DFT results

We ran LDA on PtS₂ (platinum disulfide) in P3̄m1 ((0001) biaxial strain, ε = +0.8%) (remark: without LO-TO splitting) and found that its top zone-centre optical mode is 337 1/cm. As measured, PtS2 (P-3m1) has a highest zone-centre phonon of 343 cm⁻¹ (film, Raman).
When BiSbSe₂Te in R3m is calculated with PET-OMat-S+D3(BJ) (machine-learned potential) (remark: without LO-TO splitting), the top zone-centre optical mode is 179 1/cm. As measured, it has a highest zone-centre phonon of 186.6 cm⁻¹ (5 K, polarised Raman scattering).
We ran MACE-MPA-0 (machine-learned potential) on ZrTiCr₂N₄ in P2/m (remark: without LO-TO splitting) and found that its top zone-centre optical mode is 515 1/cm.
We ran PBEsol on GeSiO₄ in Cmmm ([010] axis strained uniaxially by +3%) (remark: without LO-TO splitting) and found that its top zone-centre optical mode is 843 1/cm.
When ZrSn₃S₈ in R3̄m is calculated with PET-OMat-S (machine-learned potential) (remark: without LO-TO splitting), the top zone-centre optical mode is 311 1/cm.
We ran GFN1-xTB (tight binding) on In₆N₅P in Cm (remark: without LO-TO splitting) and found that its top zone-centre optical mode is 438 1/cm.
When Zn2GaAl3O8 in R-3m is calculated with PBEsol (remark: without LO-TO splitting), the top zone-centre optical mode is 734 1/cm.
When Ga₇YP₈ in P3m1 is calculated with MACE-MPA-0 (machine-learned potential) (remark: without LO-TO splitting), the top zone-centre optical mode is 361 1/cm.
We ran PBEsol on rocksalt tin selenide in Fm3̄m (remark: without LO-TO splitting) and found that its top zone-centre optical mode is 34 1/cm.
When tetragonal tin monoxide ((100) biaxial strain, ε = +0.8%) is calculated with LDA (remark: without LO-TO splitting), the top zone-centre optical mode is 471 1/cm.
We ran PBE on BaFCl in P4/nmm (fixed PbFCl cell) (remark: without LO-TO splitting) and found that its top zone-centre optical mode is 322 1/cm.
When SiGe₇ in P3m1 ([0001] axis strained uniaxially by -3%) is calculated with PBEsol (remark: without LO-TO splitting), the top zone-centre optical mode is 404 1/cm.
When a sheet of GaTe is calculated with r2SCAN (remark: without LO-TO splitting), the top zone-centre optical mode is 285 1/cm.
When Cu₂ScGaO₄ in P3̄m1 is calculated with RPBE (remark: without LO-TO splitting), the top zone-centre optical mode is 681 1/cm.
We ran PBE on MgCd₂SSe₂ in P3̄m1 (remark: without LO-TO splitting) and found that its top zone-centre optical mode is 274 1/cm.
We ran r2SCAN on HgPbSe₂ in P3m1 (remark: without LO-TO splitting) and found that its top zone-centre optical mode is 167 1/cm.
We ran optB88-vdW on Au₃Li in Pm3̄m (remark: without LO-TO splitting) and found that its top zone-centre optical mode is 250 1/cm.
When 1T-Li₂MnO₂ ([0001] axis strained uniaxially by +1.5%) is calculated with PBEsol+U (remark: without LO-TO splitting), the top zone-centre optical mode is 574 1/cm.
When CuAu-ordered copper indium sulfide (+2% axial strain along [100] at fixed cross-section) is calculated with PBEsol (remark: without LO-TO splitting), the top zone-centre optical mode is 294 1/cm. Experiment gives unstrained CuInS2 (I-42d) a highest zone-centre phonon of 328 cm⁻¹ (infrared spectroscopy).
When HfWN2 in P-6 is calculated with SevenNet-l3i5 (machine-learned potential) (remark: without LO-TO splitting), the top zone-centre optical mode is 671 1/cm.
When BC₂As in Pmm2 ((100) plane strained biaxially by +2%, remaining dimensions unchanged) is calculated with PBEsol (remark: without LO-TO splitting), the top zone-centre optical mode is 907 1/cm.
When Ge5Si in Imm2 (+1% biaxial strain in the (001) plane, other dimensions held) is calculated with SevenNet-0 (machine-learned potential) (remark: without LO-TO splitting), the top zone-centre optical mode is 302 1/cm.
When ZrNbSi₂ in Pmmm (2.5 GPa) is calculated with PET-OMAD-S (machine-learned potential) (remark: without LO-TO splitting), the top zone-centre optical mode is 405 1/cm.
When RbAgF3 in Pm-3m (-0.5% uniaxial strain along [111]) is calculated with LDA (remark: without LO-TO splitting), the top zone-centre optical mode is 479 1/cm. Measurements on unstrained RbAgF3 (tetragonal distorted perovskite, I4/mcm) find a highest zone-centre phonon of 477 cm⁻¹ (powder, 300 K, Raman).